compound, space group, system, method, "κ_C/(κ_P + κ_C) at 300 K (phonon BTE, ML potential) [%]", MLIP-BTE ratio of four-phonon to total scattering for heat-conducting modes at T = 300 K [%], phonon MFP at 50% of cumulative κ_L at 300 K from the Boltzmann transport equation with an MLIP [nm], "κ_L along a at 300 K (MLIP, BTE) [W/m-K]", MLIP-based phonon thermal conductivity in the b direction at 300 K from Boltzmann transport theory [W/m-K], c-axis lattice thermal conductivity at 300 K from the Boltzmann transport equation with a machine-learned potential [W/m-K], lab value
tetragonal Cs₂RbTlCu₄Ge₄Se₁₂, P4cc, temperature: 300, "Boltzmann equation in PET-MAD, on a structure that the potential relaxed and DFT didn't", 50.95, 17.5, 2.2, 0.23, 0.23, 0.64, -
orthorhombic NaCuO₂, Cmcm, temperature: 300, "Boltzmann equation in PET-MAD, on a structure that the potential relaxed and DFT didn't", 4.34, 14.5, 10.2, 4.05, 4.55, 18.44, -
cubic Mg₃As₂, Ia3̄, temperature: 300, "Boltzmann equation in PET-MAD, on a structure that the potential relaxed and DFT didn't", 8.97, 3.8, 82.2, 4.84, 4.84, 4.84, -
cubic Mg₃ZnSe₄, P4̄3m, temperature: 300, "Boltzmann equation in PET-MAD, on a structure that the potential relaxed and DFT didn't", 1.58, 14.4, 112.5, 16.72, 16.72, 16.72, -
monoclinic SiO₂, C2/m, temperature: 300, "Boltzmann equation in PET-MAD, on a structure that the potential relaxed and DFT didn't", 20.00, 12.0, 17.1, 4.34, 3.16, 5.87, "SiO2 (low quartz, P3121): thermal conductivity = 6.5 W/(m K) (single crystal, in the basal plane, 298 K); SiO2 (quartz, P3121): thermal conductivity = 12 W/(m K) (along c, normal conditions)"
orthorhombic Ag₂GeO₃, P2₁2₁2₁, temperature: 300, "Boltzmann equation in PET-MAD, on a structure that the potential relaxed and DFT didn't", 28.50, 13.3, 10.2, 1.55, 1.18, 1.32, -
rhombohedral Li₆TaTe₄I₃, R3, temperature: 300, "Boltzmann equation in PET-MAD, on a structure that the potential relaxed and DFT didn't", 8.30, 24.3, 48.2, 1.17, 1.17, 1.26, -
cubic MgBeCo₄O₈, F4̄3m, temperature: 300, "Boltzmann equation in PET-MAD, on a structure that the potential relaxed and DFT didn't", 1.25, 2.5, 57.0, 28.52, 28.52, 28.52, -
monoclinic HfSe₂S, P2₁/m, temperature: 300, "Boltzmann equation in PET-MAD, on a structure that the potential relaxed and DFT didn't", 4.42, 20.2, 12.4, 2.95, 4.44, 0.34, -
monoclinic Rb₄Cd₄Zn₄Sn₃As₁₂, C2/c, temperature: 300, "Boltzmann equation in PET-MAD, on a structure that the potential relaxed and DFT didn't", 26.03, 11.7, 27.6, 0.72, 0.74, 0.84, -
ZnS, F-43m, temperature: 300, "Boltzmann equation in PET-MAD, on a structure that the potential relaxed and DFT didn't", 1.15, 22.9, 441.6, 44.97, 44.97, 44.97, "thermal conductivity = 27 W/(m K) (300 K), thermal conductivity = 0.27 W/(cm K) (cubic, 300 K)"
orthorhombic BaLaCuTe₃, Pnma, temperature: 300, "Boltzmann equation in PET-MAD, on a structure that the potential relaxed and DFT didn't", 15.22, 9.2, 12.5, 0.77, 1.53, 0.60, -